DFT results

Calculations on Nb2NiAl3 (P6_3/mmc, hexagonal) with DFT-PBEsol (remark: without LO-TO splitting) yield a highest-frequency Γ mode without LO–TO splitting of 534 1/cm.
With DFT-PBEsol, we obtain for TaPt2Ag (I4/mmm, tetragonal) (remark: without LO-TO splitting) a highest-frequency Γ mode without LO–TO splitting of 190 1/cm.
With DFT (r2SCAN), we obtain for PbMoF6 (R-3m, rhombohedral) (on the lattice of BaMoF6) (remark: doubtful: the run may have ended in a false, metastable or unconverged electronic or spin state; without LO-TO splitting) a highest-frequency Γ mode without LO–TO splitting of 577 1/cm.
Calculations on HfTaNi4Si4 (Cmmm, orthorhombic) (at 10 GPa) with DFT (r2SCAN) (remark: without LO-TO splitting) yield a highest-frequency Γ mode without LO–TO splitting of 587 1/cm.
Calculations on BeCdO2 (I-42d) (at 1.5 GPa) with DFT (r2SCAN) (remark: without LO-TO splitting) yield a highest-frequency Γ mode without LO–TO splitting of 694 1/cm.
With DFT-PBEsol, we obtain for MgMoRu2 (P4/mmm, tetragonal) (remark: without LO-TO splitting) a highest-frequency Γ mode without LO–TO splitting of 335 1/cm.
Calculations on TiCoCuGa (F-43m) (at 4 GPa) with PET-OMat-S (machine-learned potential) (remark: without LO-TO splitting) yield a highest-frequency Γ mode without LO–TO splitting of 263 1/cm.
Calculations on Ag2Te (P63/mmc) with DFT (r2SCAN) (remark: without LO-TO splitting) yield a highest-frequency Γ mode without LO–TO splitting of 150 1/cm.
Calculations on AgPtCuAl (Pmmm, orthorhombic) with EAM (force field) (remark: doubtful: it relaxed to a cell whose proportions differ from the given one's by over 8%; without LO-TO splitting) yield a highest-frequency Γ mode without LO–TO splitting of 296 1/cm.
With DFT (r2SCAN), we obtain for SbRh3 (Pm-3m, cubic) (-1.2% biaxial strain in the (001) plane) (remark: without LO-TO splitting) a highest-frequency Γ mode without LO–TO splitting of 239 1/cm.
Calculations on RbCsCd2As2 (P-3m1, trigonal) (on the lattice of RbCsZn2As2) with SevenNet-l3i5 (machine-learned potential) (remark: without LO-TO splitting) yield a highest-frequency Γ mode without LO–TO splitting of 234 1/cm.
With DFT-PBEsol, we obtain for Ni2CuGa (P4/mmm, tetragonal) (+6.75% shear strain between [110] and [001]) (remark: without LO-TO splitting) a highest-frequency Γ mode without LO–TO splitting of 301 1/cm.
With GAM, we obtain for HgTa2O6 (Imm2, orthorhombic) (remark: without LO-TO splitting) a highest-frequency Γ mode without LO–TO splitting of 878 1/cm.
With DFT (r2SCAN), we obtain for B20 CoSi (P213) (remark: without LO-TO splitting) a highest-frequency Γ mode without LO–TO splitting of 446 1/cm. Experiment gives CoSi (P213) a highest zone-centre phonon of 420 cm⁻¹ (single crystal, infrared reflectivity).
With PET-OMat-S (machine-learned potential), we obtain for Nb5In (P4/mmm) (+2.4% biaxial strain in the (001) plane) (remark: without LO-TO splitting) a highest-frequency Γ mode without LO–TO splitting of 205 1/cm.
With DFT (r2SCAN), we obtain for Ruddlesden-Popper Sr2TiO4 (I4/mmm, tetragonal) (remark: without LO-TO splitting) a highest-frequency Γ mode without LO–TO splitting of 563 1/cm. In experiments on Sr2TiO4 (I4/mmm), the highest zone-centre phonon is 578 cm⁻¹ (powder, Raman).
With DFT-PBEsol, we obtain for CuHg2BS4 (I-4) (+1.5% uniaxial strain along [100]) (remark: without LO-TO splitting) a highest-frequency Γ mode without LO–TO splitting of 611 1/cm.
With DFT-PBEsol, we obtain for CsTl2TaO4 (Cm, monoclinic) (remark: without LO-TO splitting) a highest-frequency Γ mode without LO–TO splitting of 843 1/cm.
Calculations on Al3AsSb2 (Imm2, orthorhombic) with DFT (r2SCAN) (remark: without LO-TO splitting) yield a highest-frequency Γ mode without LO–TO splitting of 346 1/cm.
With DFT-PBEsol, we obtain for CsScS2 (P63/mmc) (remark: without LO-TO splitting) a highest-frequency Γ mode without LO–TO splitting of 356 1/cm.
With hybrid DFT (HSE06), we obtain for NaGaSe2O8 (C2/m) (remark: without LO-TO splitting) a highest-frequency Γ mode without LO–TO splitting of 1018 1/cm.
With DFT (r2SCAN), we obtain for IrRh7 (Fm-3m, cubic) (remark: without LO-TO splitting) a highest-frequency Γ mode without LO–TO splitting of 240 1/cm.
Calculations on Cu2InAlS4 (I-42m, tetragonal) with r2SCAN+D3(BJ)-ATM (remark: without LO-TO splitting) yield a highest-frequency Γ mode without LO–TO splitting of 459 1/cm.
With r2SCAN+D4, we obtain for Ca3BBiO3 (P63/mmc) (on the lattice of Ca3BSbO3) (remark: without LO-TO splitting) a highest-frequency Γ mode without LO–TO splitting of 1282 1/cm.
With DFT-PBEsol, we obtain for In3GaP2Sb2 (R3m, rhombohedral) (remark: without LO-TO splitting) a highest-frequency Γ mode without LO–TO splitting of 335 1/cm.
With HSE03, we obtain for Rb3YCl6 (R-3, rhombohedral) (on the lattice of Rb3YBr6) (remark: without LO-TO splitting) a highest-frequency Γ mode without LO–TO splitting of 238 1/cm.
Calculations on In6GaAlAs8 (R3m, rhombohedral) with DFT-PBEsol (remark: without LO-TO splitting) yield a highest-frequency Γ mode without LO–TO splitting of 352 1/cm.
With DFT-PBEsol, we obtain for TiIrAuCu (Pmmm, orthorhombic) (remark: without LO-TO splitting) a highest-frequency Γ mode without LO–TO splitting of 241 1/cm.
Calculations on TaRuCo (P63/mmc) (+3% uniaxial strain along [0001]) with MACE-MPA-0 (machine-learned potential) (remark: without LO-TO splitting) yield a highest-frequency Γ mode without LO–TO splitting of 237 1/cm.
With DFT-PBEsol, we obtain for A15 Mo3Sn (Pm-3n) (+1.6% biaxial strain in the (110) plane, other dimensions held) (remark: without LO-TO splitting) a highest-frequency Γ mode without LO–TO splitting of 231 1/cm.
With MACE-MPA-0 (machine-learned potential), we obtain for TaTi2SiC4 (P3m1) (remark: without LO-TO splitting) a highest-frequency Γ mode without LO–TO splitting of 594 1/cm.
Calculations on Ti3Zn (Pm-3n) with DFT-PBEsol (remark: without LO-TO splitting) yield a highest-frequency Γ mode without LO–TO splitting of 324 1/cm.